Simulation summary

| Crystal | Space group | Case | Functional | Remark | Result | measured |
|---|---|---|---|---|---|---|
| GaS | R-3m | biaxially strained by +2.4% in the (0001) plane | PBEsol | - | calculated widest band gap in the vicinity of the Fermi level 0.721 eV; calculated E_LUMO − E_HOMO 0.721 eV | GaS (3-layer polytype, R-3m): band gap = 2.55 eV (film, room-temperature photoluminescence) |
| YAlO3 | R32 | oxygen-site nitrogen (NO) (next to 2 Al and 2 Y), 8.33% N substitution | HSE06@PBE | - | calculated widest band gap in the vicinity of the Fermi level 2.677 eV; calculated E_LUMO − E_HOMO 2.063 eV; total spin magnetic moment of the cell 1 μB; maximum atom-resolved spin moment 0.250 μB | - |
| LaSi2NbO8 | I-4m2 | neutral missing silicon atom (VSi) (site 2 of 2), periodic cell with 36 atoms | PBE | - | calculated widest band gap in the vicinity of the Fermi level 1.286 eV; calculated E_LUMO − E_HOMO 1.286 eV | - |
| ScIn2AlO6 | P-6m2 | - | HSE03 | - | calculated widest band gap in the vicinity of the Fermi level 3.620 eV; calculated E_LUMO − E_HOMO 3.620 eV | - |
| 4H-ZnS | P63mc | sulfur-site arsenic (AsS) (site 1 of 2), site fraction 1/16 | HSE03 | - | calculated widest band gap in the vicinity of the Fermi level 2.435 eV; calculated E_LUMO − E_HOMO 0.000 eV | undoped ZnS (4H, P63mc): band gap = 3.85 eV |
| GaTeCl | - | ultrathin sheet | HSE06@PBE | - | calculated widest band gap in the vicinity of the Fermi level 3.144 eV; calculated E_LUMO − E_HOMO 3.144 eV | - |
| InAl2N3 | P3m1 | aluminum-site cadmium (CdAl) (site 2 of 4), site fraction 1/12 | LDA | - | calculated widest band gap in the vicinity of the Fermi level 0.833 eV; calculated E_LUMO − E_HOMO 0.000 eV | - |
| kesterite Cu2ZnSnSe4 | I-4 | - | PBE | - | calculated widest band gap in the vicinity of the Fermi level 0.518 eV | band gap = 1.0 eV |
| MgZn2S3 | P3m1 | - | HSEsol | - | calculated widest band gap in the vicinity of the Fermi level 3.473 eV; calculated E_LUMO − E_HOMO 3.473 eV | - |
| ordered W0.5Mo0.5SSe | P-6m2 | - | PBE0@PBE | - | calculated widest band gap in the vicinity of the Fermi level 1.986 eV; calculated E_LUMO − E_HOMO 1.986 eV | W0.5Mo0.5SSe (alloy, P63/mmc): optical gap = 1.74 eV (nanostructure, UV-Vis absorbance) |
| ordered Hf0.5Zr0.5S1.5Se0.5 | - | sulfur-site phosphorus (PS) (site 1 of 3) in a sheet, 8.33% P substitution | LDA | - | calculated widest band gap in the vicinity of the Fermi level 0.504 eV; calculated E_LUMO − E_HOMO 0.000 eV | - |
| ordered Hf0.5Zr0.5O2 | P-421m | neutral hafnium-on-zirconium antisite (HfZr), periodic cell with 24 atoms | HSE06 | - | calculated widest band gap in the vicinity of the Fermi level 5.476 eV; calculated E_LUMO − E_HOMO 5.476 eV | - |
| GaP | R-3m | gallium-site germanium (GeGa), site fraction 1/26 | r2SCAN | - | calculated widest band gap in the vicinity of the Fermi level 0.943 eV; calculated E_LUMO − E_HOMO 0.000 eV | undoped GaP (phase not stated): band gap = 2.25 eV (298 K, from conductivity slope or optical absorption edge, not stated which) |
| Sr2ZrSnO6 | I4/m | - | r2SCAN | - | calculated widest band gap in the vicinity of the Fermi level 4.802 eV; calculated E_LUMO − E_HOMO 4.802 eV | - |
| LuF3 | P-3c1 | neutral missing fluorine atom (VF) (next to 9 F and 3 Lu), periodic cell with 24 atoms | revPBE+D3(BJ) | - | calculated widest band gap in the vicinity of the Fermi level 5.331 eV; calculated E_LUMO − E_HOMO 1.105 eV | - |
| YSc5N6 | P2/m | scandium-site indium (InSc) (site 1 of 3), site fraction 1/10 | r²SCANh | - | calculated widest band gap in the vicinity of the Fermi level 1.298 eV; calculated E_LUMO − E_HOMO 1.298 eV | - |
| ordered Cd0.5Zn0.5Se | R3m | neutral native cadmium interstitial (Cd_i), periodic cell with 28 atoms | r2SCAN | - | calculated widest band gap in the vicinity of the Fermi level 0.807 eV; calculated E_LUMO − E_HOMO 0.807 eV | undoped Cd0.5Zn0.5Se (alloy, F-43m): band gap = 2.1 eV (experimental value quoted from Adachi's 2009 compilation) |
| GeSnO4 | Cmmm | - | PW91 | - | calculated widest band gap in the vicinity of the Fermi level 0.726 eV; calculated E_LUMO − E_HOMO 0.726 eV | - |
| Pb3S2Se | P-3m1 | lead-site antimony (SbPb) (next to 6 S), site fraction 1/12 | PBEsol | doubtful | calculated widest band gap in the vicinity of the Fermi level 0.288 eV | - |
| ordered Si0.5Ge2.5N4 | Cc | - | HSE06@PBE | - | calculated widest band gap in the vicinity of the Fermi level 4.208 eV; calculated E_LUMO − E_HOMO 4.208 eV | - |
| ordered Mg0.2Zn0.8O | Cm | neutral missing oxygen atom (VO) (site 1 of 5), periodic cell with 30 atoms | HSE06@PBE | - | calculated widest band gap in the vicinity of the Fermi level 3.176 eV; calculated E_LUMO − E_HOMO 3.176 eV | Mg0.2Zn0.8O (wurtzite, P63mc): band gap = 3.58 eV (film, 300 K, UV-Vis transmittance and reflectance) |
| ordered Sn0.5Ge0.5S0.5Se0.5 | R3m | - | r²SCAN0 | doubtful | calculated widest band gap in the vicinity of the Fermi level 0.469 eV; calculated E_LUMO − E_HOMO 0.469 eV | - |
| ordered Mg0.25Cd0.25Zn0.5O | Pm | zinc-site copper (CuZn) (site 1 of 2), 25% Cu substitution | revPBE+D3(BJ) | - | calculated widest band gap in the vicinity of the Fermi level 0.631 eV; calculated E_LUMO − E_HOMO 0.631 eV | - |
| YScAlN3 | P3m1 | neutral yttrium-on-scandium antisite (YSc), periodic cell with 24 atoms | HSE06 | - | calculated widest band gap in the vicinity of the Fermi level 1.373 eV; calculated E_LUMO − E_HOMO 1.373 eV | - |